DFT results

1. wurtzite ZnSe (P63mc), +2.4% biaxial strain in the (10-10) plane, other dimensions held: HSE06@PBE calculated smallest direct gap 1.849 eV; vs observed: unstrained ZnSe (wurtzite, P63mc): band gap 2.8 eV
2. FeNiSi$_2$ (Pmn2$_1$, orthorhombic), -3% (001) biaxial strain: DFT-PBEsol (remark: doubtful: the gap is so narrow that the bands may be crossed or inverted) calculated smallest direct gap 0.156 eV
3. GeSnS$_2$Se$_2$, isolated sheet, uniaxial ε = -2.4% along the shortest lattice translation: HSEsol calculated smallest direct gap 1.316 eV
4. HfSSe (P3m1), +0.5% biaxial strain in the (0001) plane: PBE+D3(BJ) calculated smallest direct gap 1.588 eV
5. YGaAl2N4 (C2/m): DFT-PBEsol calculated smallest direct gap 1.952 eV
6. In$_3$GaN$_4$ (P3m1, trigonal): DFT (LDA) (remark: doubtful: the gap is so narrow that the bands may be crossed or inverted) calculated smallest direct gap 0.089 eV
7. beta-SnSe (Cmcm), +2% biaxial strain in the (010) plane: GW (G₀W₀@PBE) calculated smallest direct gap 0.692 eV; vs observed: unstrained SnSe (orthorhombic layered, Pnma): smallest direct gap 1.06 eV (single crystal, 300 K, spectroscopic ellipsometry)
8. NaBiTi$_2$O$_6$ (BNT) (P4mm, tetragonal): r2SCAN0 calculated smallest direct gap 5.229 eV; vs observed: Na0.5Bi0.5TiO3 (alloy, R3c): optical gap 3.03 eV (ceramic, UV-visible)